{"formula": "Ag₂In₂GeSe₆", "sg": "Cc, #9", "xc": "vdW-DF-cx", "V/N [A^3/atom]": 25.6, "experiment": "volume = 25.76 Å³/atom (diffraction)"}
{"formula": "cubic perovskite barium metastannate", "xc": "BLYP", "bulk modulus B [GPa]": 120, "experiment": "bulk modulus = 178 GPa (cubic perovskite, powder, high-pressure x-ray diffraction)"}
{"formula": "InSb2S4Cl", "sg": "C2/m", "xc": "r²SCAN+D3", "V/N [A^3/atom]": 24.3, "experiment": "volume = 24.32 Å³/atom (293 K, diffraction)"}
{"formula": "zincblende copper monochloride", "xc": "rVV10", "stiffness matrix element C33 [GPa]": 58.6, "stiffness matrix element C44 [GPa]": 9.8, "stiffness matrix element C66 [GPa]": 9.8, "experiment": "C44 = 14.5 GPa (sphalerite, 300 K)"}
{"formula": "C15 TaV2", "sg": "Fd-3m", "xc": "AM05", "length of lattice vector a [Å]": 7.044, "experiment": "a = 7.16 Å (MgCu2 type, neutron diffraction)"}
{"formula": "mercury dichloride (HgCl₂)", "sg": "Pnma, #62", "xc": "vdW-DF2", "enthalpy of formation [eV/atom]": -0.69, "experiment": "formation enthalpy = -224.3 kJ/mol (298.15 K)"}
{"formula": "9R-barium ruthenium trioxide", "sg": "R3̄m, #166", "xc": "vdW-DF-cx", "remark": "the same as without the splitting, since it is a metal in vdW-DF-cx", "NAC-corrected ω_max at Γ [1/cm]": 670}
{"formula": "Ba₂BiFeS₅", "sg": "Pnma, #62", "xc": "r2SCAN", "length of lattice vector a [Å]": 12.204, "b-axis lattice constant [Å]": 8.914, "lattice parameter c [Å]": 8.983, "experiment": "a = 12.121, b = 8.913, c = 8.837 Å (293 K, diffraction, on the paper's own axes)"}
{"formula": "fluorite europous fluoride", "xc": "r²SCANh", "stiffness matrix element C33 [GPa]": 125, "stiffness matrix element C44 [GPa]": 32.2, "stiffness matrix element C66 [GPa]": 32.2, "experiment": "C44 = 29.91 GPa (single crystal)"}
{"formula": "tungsten(VI) oxytetrafluoride (WOF₄)", "sg": "P1̄, #2", "xc": "BLYP", "remark": "it relaxed far from the starting structure", "enthalpy of formation [eV/atom]": -2.75, "experiment": "WOF4 (monoclinic, C2/m): formation enthalpy = -1445 kJ/mol"}
{"formula": "B1 iron monoxide", "xc": "PBE", "V/N [A^3/atom]": 9.8, "experiment": "volume = 10.12 Å³/atom (298 K, diffraction)"}
{"formula": "scacchite (manganese dichloride)", "xc": "HSE06+D3", "remark": "D3 may have made this false", "theoretical Eg [eV]": 5.07}
{"formula": "Cd₄P₂I₃", "sg": "Pbca, #61", "xc": "r²SCAN+rVV10", "length of lattice vector a [Å]": 12.620, "b-axis lattice constant [Å]": 12.927, "lattice parameter c [Å]": 12.706, "experiment": "a = 12.654, b = 12.89, c = 12.725 Å (diffraction, on the paper's own axes)"}
{"formula": "gamma-cuprous iodide", "xc": "optB86b-vdW", "longitudinal wave velocity vl [km/s]": 3.29, "shear-wave speed [km/s]": 1.56, "Debye temp. [K]": 171, "experiment": "longitudinal speed of sound = 2.797 km/s (zincblende, single crystal, 300 K, Hill average of single-crystal constants, ultrasonic pulse), Debye temperature = 181 K (zincblende)"}
{"formula": "orthorhombic strontium dihydride", "xc": "PBEsol", "enthalpy of formation [eV/atom]": -0.60, "experiment": "formation enthalpy = -177 kJ/mol (α, PbCl2 type, 298 K)"}
{"formula": "SrMg₃SiN₄", "sg": "I4₁/a, #88", "xc": "r²SCANh", "enthalpy of formation [eV/atom]": -1.19}